Compound	Space group	System	experiment	Functional	Remark	Result
MnVCo6Ga4 intermetallic	C2/m, #12	-	-	r2SCAN	doubtful	lowest optical phonon frequency at Γ (imaginary shown as negative) 109.9 cm⁻¹
CaRu2SiP	I4mm	on the lattice of SrRu2SiP	-	revTPSS	-	density of states within about 0.2 eV of the Fermi energy 0.507 states/eV per atom
PtAg5	P-6m2	-	-	PBEsol	-	formation energy from the elements 0.00 eV per atom
ZrPd2Ga	Fm-3m	-	-	TM	-	atomic volume 16.3 Å^3/atom
Nb9Fe2Ru intermetallic	C2/m, #12	+2% (001) biaxial strain	-	HSE06	-	density of states within about 0.4 eV of the Fermi energy 0.491 states/eV per atom; strain energy per atom 13.22 meV/atom; mean in-plane stress σ∥ (positive = tensile) 6.192 GPa
C5SiTi4W2	P3m1, #156	-	-	r2SCAN+SOC	-	density of states within about 0.4 eV of the Fermi energy 0.473 states/eV per atom
BiCa4ITe2	I4/mmm, #139	-	-	r2SCAN	-	formation energy from the elements -1.67 eV per atom
BaFNaSe	P4/nmm, #129	with the lattice vectors of NaBaTeF	-	PBEsol	without LO-TO splitting	top zone-centre optical mode 252 cm⁻¹
Ag2GeS3	Cc, #9	-	Ag2GeS3 (Cmc21): formation enthalpy -198 kJ/mol (298 K, EMF)	PET-OMAD-S (machine-learned potential)	-	formation energy from the elements -0.23 eV per atom
Li3Cl2At	Imm2	-1.2% biaxial strain in the (001) plane	-	r2SCAN	-	lowest optical phonon frequency at Γ (imaginary shown as negative) 57.69 cm⁻¹; orientationally averaged electronic relative permittivity εr,∞ 2.904; directionally averaged long-wavelength refractive index 1.704
Ge2Ni3Pt3Si	P-62m, #189	-	-	HISS+SOC	-	calculated band gap 0.00 eV
magnesium cadmium zinc selenide MgCdZnSe3	Cm, #8	-	-	r2SCAN+D3(BJ)	-	effective mass of electrons 0.15 mₑ
Sn2O3	C2/m	+1% biaxial strain in the (001) plane	-	evGW0@r2SCAN	-	calculated band gap 2.66 eV
ordered Ga0.4Al0.6N	I4/mmm, #139	-	Ga0.4Al0.6N (alloy, wurtzite, P63mc): band gap 4.72 eV (film, 295 K, optical transmission)	WC	-	calculated band gap 1.95 eV
Sc3Rh2Zn intermetallic	P4/mmm, #123	-	-	PBEsol	-	elastic constant C33 162.5 GPa; elastic constant C44 60.56 GPa; Voigt-Reuss-Hill Poisson ratio ν_VRH 0.306; polycrystalline longitudinal elastic wave velocity vl 5.337 km s⁻¹; polycrystalline shear wave velocity 2.822 km s⁻¹; Debye temperature from elastic constants 366.8 K
dolomite-type Cd0.5Mg0.5CO3	-	-	-	r2SCAN+D4	-	total (electronic + ionic) dielectric constant 7.6
calcium metavanadate	C2/m, #12	-1.5% (001) biaxial strain	-	r2SCAN	doubtful: two programs disagree under PBEsol	atomic volume 13.9 Å^3/atom
NbCu intermetallic	Pmmn, #59	-	-	SCAN+rVV10	doubtful: it includes the strain energy of another functional's geometry	formation energy from the elements 0.11 eV per atom
HfZrTiN2	R3m	-	-	PET-OMAD-S (machine-learned potential)	without LO-TO splitting	top zone-centre optical mode 528 cm⁻¹
Cl5ISnZr	P1, #1	-	-	PET-OMAD-S (machine-learned potential)	-	Voigt–Reuss–Hill shear modulus 7.36 GPa; E_Hill 18.28 GPa; highest zone-center phonon frequency of the computed cell 322.5 cm⁻¹; ΔH_mix relative to SnZrCl6 (R-3) and SnZrI6 (R-3) 3.057 meV/atom; Voigt-Reuss-Hill Poisson ratio ν_VRH 0.242; polycrystalline longitudinal elastic wave velocity vl 2.465 km s⁻¹
Ni4Au intermetallic	C2/m, #12	with the lattice vectors of Pt4Au	-	PET-OMat-S (machine-learned potential)	-	lowest optical phonon frequency at Γ (imaginary shown as negative) -40.36 cm⁻¹
zirconium tungstate	C2/m, #12	-	-	rVV10	-	lowest optical phonon frequency at Γ (imaginary shown as negative) 27.66 cm⁻¹
ordered In0.75Ga0.25P	Pm, #6	-	In0.75Ga0.25P (P63mc): band gap 1.6 eV (nanostructure, 10 K, photoluminescence assigned to band-to-band emission)	WC	-	calculated band gap 0.55 eV
SnSi4C5	I-4m2	-	-	PET-MAD-S 1.6+D3(BJ) (machine-learned potential)	-	Voigt–Reuss–Hill shear modulus 152.2 GPa; E_Hill 363.1 GPa; elastic constant C11 445.4 GPa; elastic constant C12 22.30 GPa; elastic constant C13 125.3 GPa; elastic constant C33 335.5 GPa
L12 Pd3Ti	-	uniaxial strain ε = +1.5% along [111]	-	MEAM (force field)	without LO-TO splitting	top zone-centre optical mode 261 cm⁻¹
BCu2InSe4	I-4, #82	-	-	PBEsol	-	Debye temperature from elastic constants 284.2 K
chalcopyrite zinc germanium diarsenide	I-42d, #122	+2.4% (110) biaxial strain	unstrained ZnGeAs2 (I-42d): highest zone-centre phonon 276 cm⁻¹ (room-temperature micro-Raman)	r2SCAN	without LO-TO splitting	top zone-centre optical mode 265 cm⁻¹
ordered In0.75Al0.25As0.5Sb0.5	P3m1, #156	uniaxial strain ε = -2% along [0001]	-	PET-OMAD-S (machine-learned potential)	without LO-TO splitting	top zone-centre optical mode 339 cm⁻¹
B1 yttrium monoantimonide	-	-	-	MS-PBEl	-	density of states within about 0.4 eV of the Fermi energy 0.130 states/eV per atom
scheelite-type lutetium vanadate	I41/a, #88	(110) plane strained biaxially by +1%, remaining dimensions unchanged	-	r2SCAN	-	strain energy per atom 2.542 meV/atom; mean in-plane stress σ∥ (positive = tensile) 3.514 GPa
NiAs-type titanium monoarsenide	-	+4.5% shear deformation between [11-20] and [1-100]	-	r2SCAN	-	average nearest-neighbour interatomic distance 2.589 angstrom; distance from titanium to the closest atom in its first coordination shell 2.589 angstrom; first-shell Ti bond distance (max.) 2.616 angstrom
ScSbSe3	P21/m	-	-	rVV10	-	lowest optical phonon frequency at Γ (imaginary shown as negative) 48.67 cm⁻¹